Simulation summary

Task: estimate the DFT (r2SCAN) result for intermetallic Fe2Mn (Cmcm).
Answer: lowest optical phonon at the zone centre (negative if imaginary) 124.2 cm⁻¹

Task: estimate the MACE-MPA-0 (machine-learned potential) result for ErZrCo2 (P4/mmm).
Answer: elastic constant C44 37.67 GPa, Poisson's ratio (Hill average) 0.319, longitudinal speed of sound in a polycrystal 4.297 km/s, transverse speed of sound in a polycrystal 2.215 km/s and elastic Debye temperature 286.1 K

Q: What does mBEEF give for intermetallic CrPt6Au (P4/mmm) (FM state)?
A: The magnetic moment is 0.34 μB per atom.

Task: estimate the MN12-SX result for 2H-WTe2 (P63/mmc) (+1.5% uniaxial strain along [11-20]).
Answer: calculated band gap 1.28 eV
As measured, WTe2 (Pmn21) has a band gap of 0.07 eV (nanostructure, 1 layer, micro-focus laser ARPES at 30-40 K).